Cs5TeCl4 (I4/m, #87)
functional: r²SCAN+rVV10
volume: 37 Å³/atom

Pd/Co/Ru(0001) at −0.2% strain, 190 °C
functional: VASP (RPBE)
lowest exchange energy with the second layer: 0.53 eV
CO adsorption energy: -0.834 eV
M-CO stretch of atop CO: 383 cm⁻¹
C-O stretch of atop CO: 2054 cm⁻¹

RbNaLi4Sb2 (R-3m, #166)
functional: hybrid DFT (HSE06)
calculated band gap: 1.2 eV

MgGa2O4 (R3m)
functional: DFT (r2SCAN)
volume: 10 Å³/atom

VW2B4 (Immm, #71)
functional: DFT (r2SCAN)
calculated band gap: 0.0 eV

BAs:Be ([Be] = 10^19.6 cm⁻³, growth temperature 900 °C, anion share 0.5)
functional: our DFT code (r²SCAN)
remark: in holes, at the solubility limit
log10 of the doping limit per cm³: 19.52

Ag3SI (R3, #146)
functional: r²SCAN+rVV10
density: 6.97 g/cm³
energy above competing phases: 21 meV/atom
cohesive energy: 2.96 eV/atom
experiment: Ag3SI (β, Pm-3m): density 6.86 g/cm³ (single crystal, measured density)

ThTa9 (P4/nmm, #129)
functional: DFT (r2SCAN)
density: 15.96 g/cm³
energy above competing phases: 63 meV/atom
cohesive energy: 7.70 eV/atom
states at Fermi level: 1.28 per eV per atom

tetragonal BaCu2S2
functional: r²SCAN+rVV10
volume: 19 Å³/atom
experiment: BaCu2S2 (Pnma): volume 19.67 Å³/atom (diffraction)

NiGeSb (P21/c, #14)
functional: DFT (r2SCAN)
volume: 18 Å³/atom

BaO (P63/mmc, #194)
functional: DFT (r2SCAN)
mean surface energy of the equilibrium shape: 0.67 J/m²
flatness of the equilibrium shape: 1
elongation of the equilibrium shape: 1.2
sphericity of the equilibrium shape: 0.95
formation energy of a 5 nm particle: -2.637 eV per atom

MoGeB (Cmcm)
functional: r²SCAN+rVV10
volume: 12 Å³/atom

Pd2Cu5 (P6/mmm)
functional: DFT-PBE
net moment: 0.0 μB/atom

ScNi2B2C (I4/mmm, #139), hydrogen in an interstitial position
functional: DFT (r2SCAN)
binding energy of one added H atom: -0.77 eV
volume that one added H atom takes up: 3.1 Å³
change of the cell's net moment with one H atom added: 0.00 μB

CoNiGa3 (P3m1)
functional: DFT (r2SCAN)
net moment: 0.0 μB/atom

TiC-gated stack (high-k: 2.5 nm HfO2, IL: 0.7 nm SiO2) incorporating 2 N (O plane) and 4 Ga (contact plane)
functional: DFT-PBE
work of separation: 3.76 J/m²

α-CuGaO2(01-12) surface
functional: r²SCAN+rVV10
surface energy: 1.1 J/m2

InSe: monolayer InSe with 1 F and 2 O added, structure 6182a0
functional: our DFT code (PBEsol)
energy from the start: -4.16 eV

Ag(100)|NiO|MgO|NiO
functional: PBE+U
work function: 3.65 eV
ordering energy: 83.9 meV
film's stress: -1.57 N/m
work of separation: 0.483 J/m²

CaAl6 (Cmmm, #65)
functional: DFT (r2SCAN)
volume: 20 Å³/atom

SnS (P213, #198)
functional: hybrid DFT (HSE06)
calculated band gap: 2.2 eV
experiment: SnS (alpha-SnS, orthorhombic Pnma): band gap 1.05 eV

LiLuO2 (I41/amd, #141)
functional: rev-vdW-DF2
net moment: 0.0 μB/atom

HgCd2Cl6 (R-3m, #166)
functional: hybrid DFT (HSE06)
calculated band gap: 3.8 eV

Sn2SiO4 (C2/c, #15)
functional: r²SCAN+rVV10
density: 4.87 g/cm³
cohesive energy: 5.37 eV/atom